DFT results

Formula	Symmetry	Case	observed	Functional	Remark	Result
spinel nickel germanate	-	at 7.5 gigapascals	-	PBEsol+SOC	-	total magnetic moment per atom 0.6 μB/atom
Sr3MnN3	Cmcm	-	-	MACE-MPA-0 (machine-learned potential)	-	Voigt–Reuss–Hill shear modulus 31.67 GPa; VRH Young's modulus 81.14 GPa; Poisson's ratio (Voigt–Reuss–Hill average) 0.281; polycrystalline longitudinal sound velocity 4.691 km s⁻¹; shear sound speed (polycrystalline) 2.588 km s⁻¹; θD from elastic constants 327.3 K
orthorhombic La4GeAsSe2	Imma, no. 74	Imma configuration, 46% heteroatomic pairs	-	DFT-r2SCAN	-	mean atomic volume 30 Å3/atom
Fe6GaAl5	Cmmm	spins alternating (001) planes	-	DFT-r2SCAN	-	mean density of states in a window of roughly ±0.4 eV centred on EF 0.907 states/eV per atom; maximum local spin moment 1.848 μB
RbYIn2I6	R3	-	-	vdW-DF-cx	-	calculated bandgap 2.5 eV
orthorhombic Ru2CuAl6	Immm, no. 71	-	-	MACE-MPA-0 (machine-learned potential)	without LO-TO splitting	highest phonon wavenumber at q = 0 (without LO–TO splitting) 339 1/cm
trigonal Nb3CoNi2Si3	P3m1, no. 156	-	-	BLYP	doubtful: it includes the strain energy of another functional's geometry	E_f -0.1 eV per atom
tetragonal ordered CsBaP0.5As0.5	P4mm, no. 99	-	-	B1WC	-	mean atomic volume 42 Å3/atom
tetragonal CoPt	P4/nmm, no. 129	-	CoPt (tetragonal, P4/mmm): saturation moment per atom = 1.18 μB	DFT-HSE06	-	total magnetic moment per atom 1.2 μB/atom
hexagonal FeN3O3Br	P63mc, no. 186	at 2 gigapascals	-	r2SCAN+rVV10	-	mean atomic volume 15 Å3/atom
tetragonal Hf3MoC4	I4/mmm, no. 139	-	-	PET-OMAD-S (machine-learned potential)	-	lowest zone-center optical phonon frequency (negative if imaginary) 152.1 1/cm
ScGe2SbTe5	P3m1	+1% biaxial strain in the (0001) plane	-	M11	-	calculated direct band gap 3.849 eV
orthorhombic ordered Hf2TiSi0.5Ge1.5	Amm2, no. 38	uniaxially strained by +2.4% along [100], zero transverse strain	-	DFT-PBEsol	-	calculated bandgap 0.0 eV
Ba2Bi2O5	P21/c	at 3 GPa	-	N12	-	electron effective mass m* 0.59 m0
tetragonal Hf3TaCu4	P4/mmm, no. 123	-	-	MACE-MPA-0 (machine-learned potential)	-	mean atomic volume 16 Å3/atom
cubic Pb2FeNbO6	Fm-3m, no. 225	-	-	DFT-HSE06	not the ground state	mean atomic volume 13 Å3/atom
tetragonal B4P3As	I-42m, no. 121	-	-	DFT-PBEsol	-	lowest zone-center optical phonon frequency (negative if imaginary) 251.7 1/cm
rhombohedral TiInCl6	R-3, no. 148	-	-	DFT-HSE06	-	E_f -1.4 eV per atom
monoclinic ordered Rb0.25Li0.75GaH	Pm, no. 6	-	-	DFT (LDA)	doubtful: the gap is so narrow that the bands may be crossed or inverted	calculated direct band gap 0.045 eV
rhombohedral Rh4CuAl3	R-3m, no. 166	uniaxial strain ∥ [1-100]: +1%	-	DFT-r2SCAN	-	unit-cell parameter c 20.54 Å; crystallographic density Dx 8.799 g/cm³; mean nearest-neighbour distance 2.545 Å; smallest first-neighbour distance of aluminum 2.527 Å; distance from aluminum to the furthest atom in its first coordination sphere 3.015 Å; average lateral strain -0.277 %
Sc5CuSe6S2	R3m	+0.5% biaxial strain in the (0001) plane	-	DFT-r2SCAN	-	strain-induced change in total energy 0.362 meV per atom; ⟨σ∥⟩ (tension positive) 0.543 GPa
cubic Rb2LiAsF6	Fm-3m, no. 225	uniaxially strained by -3.6% along [001], zero transverse strain	-	M06-SX	-	calculated direct band gap 6.974 eV
monoclinic Lu2Bi4O9	C2/m, no. 12	-	-	DFT-r2SCAN	-	E_f -2.1 eV per atom
hexagonal Hf6Sn2As	P-62m, no. 189	-	-	DFT-HSE06	-	mean atomic volume 21 Å3/atom
trigonal In5GaP3Sb3	P3m1, no. 156	uniaxial strain ∥ [0001]: -1.2%	-	DFT-PBEsol	-	mean atomic volume 29 Å3/atom
orthorhombic uranium digermanide	Cmmm, no. 65	+1.5% (100) biaxial strain	unstrained UGe2 (Cmmm): saturation moment per atom = 0.467 μB (low temperature)	DFT-HSE06	-	total magnetic moment per atom 0.6 μB/atom
tetragonal Ti4FeZn	P4/mmm, no. 123	-	-	DFT-PBEsol	without LO-TO splitting	highest phonon wavenumber at q = 0 (without LO–TO splitting) 339 1/cm
orthorhombic MgVO3	Cmcm, no. 63	-2% (010) biaxial strain	-	DFT-PBEsol	-	reflectivity at 589 nm 8.823 %; optical constant n at 589 nm 1.792; extinction coefficient κ (λ = 589 nm) 0.258; optical constant n at 193 nm 2.046; extinction coefficient κ (λ = 193 nm) 1.089
huanzalaite (magnesium tungstate)	-	uniaxial strain ∥ [010]: -1.5%	unstrained MgWO4 (P2/c): volume = 11.00 Å³/atom (diffraction)	PET-OMAD-S+D3(BJ) (machine-learned potential)	-	mean atomic volume 11 Å3/atom
Ni2CoTaO6	R3	-	-	DFT-r2SCAN	-	total magnetic moment per atom 0.4 μB/atom
tetragonal MnPtCu2	P4/mmm, no. 123	-	-	HISS	-	total magnetic moment per atom 1.2 μB/atom
Sr2Sc2Se5	Ima2	-	-	DFT-PBEsol	-	E_f -1.8 eV per atom